{"formula": "TiNi2Cu", "sg": "Pmmn", "case": "(100) surface, 6.3 Å film", "xc": "DFT-HSE06", "WF [eV]": 4.4}
{"formula": "hexagonal GdPdTl(10-10) surface", "sg": "P-62m", "case": "film 20.0 angstroms in thickness", "xc": "DFT-r2SCAN", "WF [eV]": 3.4}
{"formula": "Ir6Al2B", "case": "(111) film, ~9 Å thick, indexed on the ordered crystal's axes", "xc": "DFT (LDA)", "WF [eV]": 5.7}
{"formula": "monoclinic IrSbP(010) surface", "sg": "P21/c", "case": "film 9.3 angstroms in thickness", "xc": "DFT-HSE06", "WF [eV]": 4.9}
{"formula": "tetragonal La3Zn2(101) surface", "sg": "I4/mmm", "case": "film 7.3 angstroms in thickness", "xc": "HISS", "WF [eV]": 3.0}
{"formula": "orthorhombic TiPt5(100) surface", "sg": "Cmmm", "case": "film 5.8 angstroms in thickness", "xc": "AM05", "WF [eV]": 5.0}
{"formula": "monoclinic MoIr5(010) surface", "sg": "C2/m", "case": "film 5.8 angstroms in thickness", "xc": "HSE12+SOC", "WF [eV]": 5.1}
{"formula": "ordered W0.5Mo0.5", "case": "(111) film, around 7 angstroms thick, outermost tungsten swapped out for tantalum", "xc": "DFT-r2SCAN", "WF [eV]": 3.7}
{"formula": "MgFe6Ge4", "case": "(0001) film, ~13 Å thick, indexed on the ordered crystal's axes, outermost Ge replaced by Pb", "xc": "DFT-r2SCAN", "remark": "doubtful", "WF [eV]": 4.2}
{"formula": "orthorhombic ZrPd2Cu(100) surface", "sg": "Pmmn", "case": "film 6.8 angstroms in thickness", "xc": "rev-vdW-DF2", "WF [eV]": 4.4}
{"formula": "tetragonal RhCu2Al3(101) surface", "sg": "P4/mmm", "case": "film 11.4 angstroms in thickness", "xc": "rev-vdW-DF2", "WF [eV]": 4.5}
{"formula": "Ti4Nb3Pt2", "sg": "P-3m1", "case": "(0001) surface, 8.4 Å film", "xc": "AM05", "WF [eV]": 2.9}
{"formula": "alpha-titanium(10-11) surface", "case": "film 15.4 angstroms in thickness", "experimental value": "Ti (P63/mmc): work function = 4.33 eV", "xc": "DFT (LDA)", "WF [eV]": 4.2}
{"formula": "tetragonal RuIr4(110) surface", "sg": "I4/m", "case": "film 12.8 angstroms in thickness", "xc": "optB88-vdW", "WF [eV]": 5.2}
{"formula": "HfTaCN", "sg": "P3m1", "case": "(11-20) surface, 9.3 Å film", "xc": "EV93", "WF [eV]": 3.5}
{"formula": "tetragonal VIr(101) surface", "case": "film 8.7 angstroms in thickness", "xc": "DFT-PBEsol", "WF [eV]": 4.6}
{"formula": "orthorhombic HfPdSb(010) surface", "sg": "Pnma", "case": "film 4.4 angstroms in thickness", "xc": "DFT-PBEsol", "WF [eV]": 4.3}
{"formula": "tetragonal TaCo8(101) surface", "sg": "I4/mmm", "case": "film 9.6 angstroms in thickness", "xc": "DFT (LDA)", "WF [eV]": 4.5}
{"formula": "rhombohedral Ti2PS2", "sg": "R-3m", "case": "sheet, thickness of 3 layers", "xc": "HISS", "remark": "doubtful", "WF [eV]": 5.7}
{"formula": "tetragonal Hf4IrAu(110) surface", "sg": "P4/mmm", "case": "film 9.1 angstroms in thickness", "xc": "MS1", "WF [eV]": 3.9}
{"formula": "cubic Cr4AlTe8(001) surface", "sg": "F-43m", "case": "film 16.6 angstroms in thickness", "xc": "DFT-PBEsol", "WF [eV]": 4.9}
{"formula": "rubidium superoxide", "case": "(100) film, around 10 angstroms thick, outermost rubidium swapped out for barium", "xc": "DFT-r2SCAN", "WF [eV]": 3.8}
{"formula": "V5Ru6Zn", "sg": "Cmmm", "case": "(010) surface, 6.3 Å film", "xc": "DFT (LDA)", "WF [eV]": 4.9}
{"formula": "tetragonal TiV2(110) surface", "sg": "I4/mmm", "case": "film 6.4 angstroms in thickness", "xc": "DFT-r2SCAN", "WF [eV]": 4.7}